crystal & symmetry & system & functional & remark & volume [A^3/atom] & measured \\
\hline
ordered Ge$_{0.25}$Si$_{0.75}$ & P3m1 & - & DFT-PBEsol & - & 20.6 & - \\
Zr$_{2}$NbC$_{3}$ & I4/mmm & - & DFT (r2SCAN) & - & 12.4 & - \\
In$_{3}$NAsSb & P3m1 & - & DFT-PBEsol & - & 25.4 & - \\
C11b MoGe$_{2}$ & - & under uniaxial strain of -1.6% in the [001] direction & DFT-PBEsol & - & 14.7 & unstrained MoGe2 (Pnma): volume 15.65 Å³/atom (diffraction) \\
W2SnS5Te & Cm & - & rVV10 & - & 22.5 & - \\
CsAlH$_{4}$ & F$\bar{4}$3m & - & DFT (LDA) & - & 18.2 & - \\
TiNiGe & P$\bar{6}$m2 & - & SevenNet-0 (machine-learned potential) & - & 13.6 & - \\
SrLaAg$_{2}$Ge$_{2}$ & P$\bar{3}$m1 & - & DFT-PBEsol & doubtful: it relaxed to a cell whose proportions differ from the given one's by over 8% & 23.8 & - \\
TiNbVBi & I4/mmm & -1% (100) biaxial strain & DFT (r2SCAN) & - & 17.9 & - \\
In$_{2}$AlN$_{3}$ & P$\bar{3}$m1 & +1.6% (0001) biaxial strain & DFT-PBEsol & - & 11.4 & - \\
Ag$_{2}$HgCl$_{2}$Br$_{2}$ & C2 & - & Hartree-Fock & doubtful: it relaxed to a cell whose proportions differ from the given one's by over 8% & 39.7 & - \\
CsRbThSnS4 & P2/m & - & MACE-MPA-0 (machine-learned potential) & - & 31.5 & - \\
Ge$_{2}$SiC & P$\bar{4}$m2 & pressurized to 6 GPa & DFT (LDA) & - & 15.3 & - \\
NaAuF$_{4}$ & I4/mcm & - & DFT-PBEsol & - & 14.0 & volume 13.90 Å³/atom (diffraction) \\
L12 TiAl$_{3}$ & Pm$\bar{3}$m & - & DFT (LDA) & - & 15.0 & - \\
Cu$_{2}$ZnSiS$_{2}$Se$_{2}$ & Fmm2 & - & hybrid DFT (HSE06) & - & 19.8 & - \\